Calculated properties

Calculations on orthorhombic RhTi (space group Cmcm) with r2SCAN meta-GGA yield a calculated density of 8.510 g/cm³, a mean distance to the closest neighbouring atom of 2.635 angstrom, a lattice constant a of 6.798 angstrom, a b of 8.197 angstrom, a lattice parameter c of 4.224 angstrom and an average distance from the Ti site to the atoms in its nearest-neighbour shell of 2.744 angstrom. Measurements on RhTi (phase not stated) find a density of 8.31 g/cm³. Calculations on monoclinic Y2O3 (space group C2/m) with AK13 yield a relative permittivity εr (electronic contribution, averaged over directions) of 4.037 and a directionally averaged long-wavelength refractive index of 2.009. In the lab, Y2O3 (Ia-3) shows an electronic permittivity of 3.7 (from n squared) and a refractive index of 1.89 (polycrystal, at 1060 nm). With r2SCAN meta-GGA, we obtain for cubic Al2RhNi (space group Fm-3m) a mean density of states in a window of roughly ±0.2 eV centred on EF of 0.597 states/eV per atom, a mean Fermi velocity ⟨vF⟩ of 4.979 10⁵ m/s, a directionally averaged bare plasma frequency of 6.544 eV and a (ρλ)_avg over directions of 7.469 10⁻¹⁶ Ω m². With HSE06 hybrid DFT, we obtain for tetragonal SnCdCuAgTe4 (space group I-4) (in the AgCuZnSnTe4 lattice) a calculated E_gap of 0.69 eV. Calculations on orthorhombic Ta2TiC2 (space group Immm) with BEEF-vdW yield an average volume per atom of 12.8 A^3/atom. Calculations on V7Cr (space group I4/mmm) with PET-OMat-S (machine-learned potential) yield a ΔEf of -0.01 eV per atom. With BEEF-vdW, we obtain for kesterite SnZnCu2S4 (biaxial ε∥ = -2.4%, (001) plane) an E(ε) − E(0) of 6.074 meV per atom and a ⟨σ∥⟩ (tension positive) of -1.911 GPa. Calculations on L12 SnPd3 (space group Pm-3m) (biaxial ε∥ = +2%, (110) plane) with GGA-PBEsol yield an average volume per atom of 16.1 A^3/atom. Measurements on unstrained SnPd3 (Pm-3m) find a volume of 15.71 Å³/atom (diffraction).